{"formula": "SrPdGeSi2", "sg": "I4mm", "xc": "DFT (r2SCAN)", "V/N [Å³ per atom]": 19.3}
{"formula": "MnPd12Zn3", "sg": "P4/mmm", "xc": "DFT (r2SCAN)", "V/N [Å³ per atom]": 14.6}
{"formula": "YPd8Ag2", "sg": "C2/m", "xc": "DFT (r2SCAN)", "V/N [Å³ per atom]": 16.2}
{"formula": "Rb3TiBr7", "sg": "Cm", "xc": "r²SCAN+rVV10", "V/N [Å³ per atom]": 35.6}
{"formula": "CsRb2PuF6", "sg": "P21/c", "xc": "DFT (r2SCAN)", "V/N [Å³ per atom]": 23.1}
{"formula": "RuTe8Cl2", "sg": "C2/c", "xc": "r²SCAN+rVV10", "V/N [Å³ per atom]": 29.5}
{"formula": "Ag3Ge4Te8", "sg": "C2/m", "xc": "r²SCAN+rVV10", "V/N [Å³ per atom]": 25.9}
{"formula": "V6GeSb", "sg": "Pm-3", "xc": "DFT (r2SCAN)", "V/N [Å³ per atom]": 14.1}
{"formula": "LaSi10", "sg": "P6_3/mmc", "xc": "DFT (r2SCAN)", "V/N [Å³ per atom]": 17.2}
{"formula": "Sr2CuWO6", "sg": "I4/m", "observed": "volume = 12.40 Å³/atom (diffraction)", "xc": "DFT (r2SCAN)", "V/N [Å³ per atom]": 12.4}
{"formula": "Ca3Al2", "sg": "C2/c", "xc": "DFT (r2SCAN)", "V/N [Å³ per atom]": 29.1}
{"formula": "C26H24N2O4", "sg": "P-1", "xc": "r²SCAN+rVV10", "V/N [Å³ per atom]": 8.9}
{"formula": "SnTcBr6", "sg": "C2/m", "xc": "r²SCAN+rVV10", "V/N [Å³ per atom]": 30.4}
{"formula": "Pd5Ag2", "sg": "R-3m", "xc": "DFT (r2SCAN)", "V/N [Å³ per atom]": 15.7}
{"formula": "InTi5Se2S6", "sg": "C2/m", "xc": "DFT (r2SCAN)", "V/N [Å³ per atom]": 19.3}
{"formula": "Tl3AcOs2O9", "sg": "P-3m1", "xc": "DFT (r2SCAN)", "V/N [Å³ per atom]": 14.9}